DFT results

Hg7Pd3 (Im-3m) by r2SCAN => ΔHf -0.09 eV/atom
MoMg4Li10N8 (I-4m2) by HSEsol => atomic volume 10.2 Å^3/atom
Mg3Ag4TeO8 (R-3m) by r²SCANh => atomic volume 12.8 Å^3/atom
SnTi3Mn2O12 (P2_1) by r²SCAN+U (remark: the magnetic order is undecided) => maximum local magnetic moment 2.59 μ_B, magnetisation μ0M 0.38 T, energy gain of the FM state over the most stable alternative spin configuration 0.0 meV per magnetic atom
Mg7Be8InS16 (P1) by r²SCANh => theoretical band-gap energy (incl. SOC) 1.50 eV, energy above the convex hull of competing phases 102 meV/atom
Ru3Pt (P-3m1) by r2SCAN => ρ 14.81 g cm⁻³, energy above the convex hull of competing phases 34 meV/atom, cohesive energy of the solid 6.13 eV/atom, D(EF) 1.05 per eV per atom
CrScMgS4 (Imma) by HSE06 => theoretical smallest direct gap 2.67 eV
RhBi2 (P-1), pH: 0 by a Pourbaix diagram (r²SCAN+rVV10, with tabulated energies of ions and oxides) => energy above the Pourbaix hull at pH = 0 and E = 0.8 V 1.13 eV/atom, fraction of non-O, non-H atoms dissolved or released as gas at pH 0 and 0.8 V 67 %, PBR based on oxygen-containing solid products (pH 0, 0.8 V) 0.4